Calculated properties

Q: What does rVV10 give for O1 Pb2 Se1 (P-4m2)?
A: The formation energy per atom is -0.4 eV/atom.

Task: estimate the DFT (PBE) result for tetragonal SrZrO3 (-2% uniaxial strain along [110]).
Answer: average volume per atom 14 Å^3/atom
In experiments on unstrained SrZrO3 (Pnma), the volume is 13.79 Å³/atom (diffraction).

Task: estimate the DFT (PBE) result for Mg1 S6 Zn5 (Cm).
Answer: average distance from the S site to its 4 nearest neighbors 2.378 angstrom

Q: What does AM05 give for Bi1 La4 Sb1 (Fmm2)?
A: The near-Fermi-level density of states (DOS, window half-width ≈ 0.4 eV) is 1.184 states/eV per atom.

Q: What does DFT (PBE) give for Cu1 La1 Ni4 (P-6m2) (+1.5% uniaxial strain along [0001], other dimensions held)?
A: The near-Fermi-level density of states (DOS, window half-width ≈ 0.2 eV) is 0.945 states/eV per atom, the near-E_F spin polarization is -31.54 % and the maximum site-projected spin moment is 0.162 Bohr magnetons.

Q: What does DFT (PBE) give for Nb1 V1 W2 (C2/m)?
A: The transverse sound velocity v_t of the polycrystalline aggregate is 2.325 km/s and the Debye characteristic temperature from elastic data is 310.0 K.

Task: estimate the DFT (PBE) result for Al1 As6 Ga5 (P3m1) (+1.6% uniaxial strain along [1-100], other dimensions held).
Answer: ΔE vs. the undeformed cell 2.259 meV per atom and uniaxial normal stress (compression negative) 1.903 GPa

Q: What does DFT (PBE) give for Pb2ZrTiO6 (P4mm) (-1% uniaxial strain along [100])?
A: The calculated minimum direct band gap is 2.578 eV.